First-principles data

- NiCo4Ge2 (space group R-3m): HSE calculated band gap 0.00 eV
- NbTi2SSe5 (space group P3m1): HSE calculated band gap 0.00 eV
- In<sub>3</sub>Ga<sub>4</sub>BAs<sub>8</sub> (space group P3m1, #156): r²SCAN calculated band gap 0.00 eV
- ScAuV2O7 (space group C2): PBEsol+U calculated band gap 2.13 eV
- ordered ZnSe<sub>0.5</sub>Te<sub>0.5</sub> (space group R3m, #160), ordering with R3m symmetry, 12% of pairs unlike: GGA-PBEsol calculated band gap 0.41 eV [lab value: ZnSe0.5Te0.5 (alloy, F-43m): band gap 2.3 eV]
- MgSn<sub>3</sub>O<sub>4</sub> (space group I4mm, #107): rev-vdW-DF2 calculated band gap 1.15 eV
- Cd<sub>2</sub>Hg<sub>4</sub>S<sub>3</sub>Se<sub>3</sub> (space group Cm, #8), biaxially strained by -2.4% in the (100) plane: HSE12 calculated band gap 0.81 eV
- Li<sub>3</sub>VO<sub>4</sub> (space group P2/c, #13), uniaxial strain ε = -2% along [010]: r²SCAN calculated band gap 2.51 eV [lab value: unstrained Li3VO4 (Pmn21): optical gap 3.87 eV (single crystal, UV-visible transmission edge)]
- CuPdN2 (space group I-42d): GGA-PBEsol calculated band gap 0.00 eV
- Fe<sub>4</sub>CoRh (space group F-43m, #216): MS-B86bl calculated band gap 0.00 eV
- In<sub>3</sub>Ga<sub>3</sub>PAs<sub>5</sub> (space group R3, #146), [0001] axis strained by +1%, remaining dimensions unchanged: r2SCAN0 calculated band gap 1.35 eV
- NaCu<sub>2</sub>LaSb<sub>2</sub> (space group P-3m1, #164): optB88-vdW calculated band gap 0.00 eV
- CH3N3O2Se (space group P-1), at 6 GPa: r2SCAN+D4 calculated band gap 3.77 eV
- YLuSb (space group P4/nmm, #129): HSE calculated band gap 0.00 eV
- C<sub>10</sub>H<sub>6</sub>Cl<sub>2</sub>N<sub>2</sub>O<sub>4</sub> (space group P-1, #2): HSE06+D3 calculated band gap 2.37 eV
- WRhNi<sub>2</sub> (space group I4/mmm, #139), biaxially strained by -1% in the (100) plane: GGA-PBEsol calculated band gap 0.00 eV
- Sb4SSe3Te2 (space group R3m), -3% biaxial strain in the (0001) plane, other dimensions held: r2SCAN+rVV10 calculated band gap 0.29 eV
- Rb2K2Zn2SiGe (space group Cm), Cm order with 67% unlike pairs: HSE12s calculated band gap 0.71 eV
- Bi<sub>4</sub>Sn<sub>3</sub>O<sub>12</sub> (space group I4/mmm, #139), in the unit cell of Bi<sub>4</sub>Ti<sub>3</sub>O<sub>12</sub>: HSE06+D3(BJ) calculated band gap 2.96 eV
- PbZrO<sub>3</sub> (space group Amm2, #38), [001] axis strained by +1.5%, remaining dimensions unchanged: LDA+SOC calculated band gap 2.43 eV
- CdAl<sub>4</sub>As<sub>2</sub>P<sub>2</sub>S (space group Pm, #6), biaxially strained by -0.75% in the (001) plane: HSE calculated band gap 2.10 eV
- C14H10Br2 (space group P21/c), at 0.5 GPa: GW (G₀W₀@PBE) calculated band gap 5.70 eV
- ordered InAs<sub>0.75</sub>Sb<sub>0.25</sub> (space group P-4m2, #115): HSE calculated band gap 0.22 eV
- NiTlS (space group C2/m): GGA-PBEsol calculated band gap 0.00 eV
- ZrMn2Cu3 (space group P4/mmm), on the lattice of ZrMn2Zn3: PBEsol+DMFT calculated band gap 0.00 eV
- LaIr3Ni2 (space group P6/mmm): N12-SX calculated band gap 0.00 eV
- CdSiP<sub>2</sub> chalcopyrite: LAK calculated band gap 1.99 eV [lab value: band gap 2.2 eV]
- C5H3ClN2O2 (space group P1): MGGAC calculated band gap 3.07 eV
- KSeO<sub>4</sub> (space group P-1, #2): RS-DDH calculated band gap 7.51 eV
- YNbO<sub>4</sub> (space group P-4m2, #115): evGW0@r2SCAN calculated band gap 3.05 eV [lab value: YNbO4 (C2/c): band gap 4.1 eV]
- ordered Hf<sub>1.5</sub>Zr<sub>0.5</sub>CTe (space group P3m1, #156): HSE calculated band gap 0.00 eV
- TiCdMg2 (space group P4/mmm): HSE12+SOC calculated band gap 0.00 eV